Computed values

orthorhombic C1 N1 V1 W1 [Pmn2$_{1}$, orthorhombic]
functional: DFT-PBE
near-Fermi-level density of states (DOS, window half-width ≈ 0.2 eV): 0.142 states/eV per atom

B1 indium(III) nitride
functional: DFT-PBE
remark: without LO-TO splitting
highest optical phonon frequency at Γ: 265 cm-1
measured: InN (F-43m): highest zone-centre phonon = 457 cm⁻¹ (film, Raman scattering)

tetragonal Mn3 Se2 [P4mm, tetragonal], +2.25% shear strain between [100] and [001]
functional: DFT-PBEsol
average nearest-neighbor distance: 2.394 Å
shortest Mn–X distance (X in the first shell): 2.367 Å
longest center-to-vertex distance in the Mn coordination polyhedron: 2.590 Å

monoclinic Ge3 Sb8 Si2 Sn1 [Pm, monoclinic]
functional: MACE-MPA-0 (machine-learned potential)
formation energy: 0.2 eV/atom

β-TaNO [P2$_{1}$/c, monoclinic], -1.2% uniaxial strain along [001]
functional: DFT-PBE
longest center-to-vertex distance in the N coordination polyhedron: 2.168 Å
strain averaged over the two transverse directions: 0.282 %

half-Heusler yttrium platinum bismuth
functional: CHGNet 0.3.0+D3(BJ) (machine-learned potential)
remark: without LO-TO splitting
highest optical phonon frequency at Γ: 116 cm-1

Bi2CoAlO6 [R3]
functional: MACE-MPA-0 (machine-learned potential)
lowest zone-center optical phonon frequency (negative if imaginary): 86.44 cm-1

tetragonal Al2 Ga4 P3 Sb3 [P$\bar{4}$m2, tetragonal], +1.2% uniaxial strain along [110]
functional: SevenNet-0 (machine-learned potential)
ΔE vs. the undeformed cell: 0.473 meV per atom
longitudinal stress in uniaxial tension (+) or compression (−): 0.522 GPa

tetragonal Ca1 Cl1 P1 Sr1 [P4/mmm, tetragonal]
functional: WC
lowest zone-center optical phonon frequency (negative if imaginary): 92.68 cm-1

rhombohedral In2 N4 Sc1 Y1 [R$\bar{3}$m, rhombohedral], R-3m order with 33% unlike pairs
functional: DFT (LDA)
remark: doubtful: it includes the strain energy of another functional's geometry
formation energy: -1.1 eV/atom

orthorhombic Si6 Ta2 Zr1 [C222, orthorhombic]
functional: PET-OMat-S (machine-learned potential)
incompressibility: 161 GPa

Sb2Se3, sheet
functional: DFT-PBEsol
remark: without LO-TO splitting
highest optical phonon frequency at Γ: 212 cm-1

TiCr2Ge6 [C222], -4.5% biaxial strain in the (001) plane
functional: DFT-PBE
longest center-to-vertex distance in the Ge coordination polyhedron: 2.676 Å
strain along the (001) plane normal: 2.127 %

orthorhombic Ge5 Si1 [Imm2, orthorhombic]
functional: r²SCAN0
calculated lowest direct bandgap: 2.130 eV

PbHgSeTe [R3m]
functional: SevenNet-0 (machine-learned potential)
lowest zone-center optical phonon frequency (negative if imaginary): 18.84 cm-1

trigonal Al2 B3 Ga1 N6 [P3m1, trigonal], +4.5% shear strain between [11-20] and [1-100]
functional: AM05
electron effective mass m*: 0.58 m₀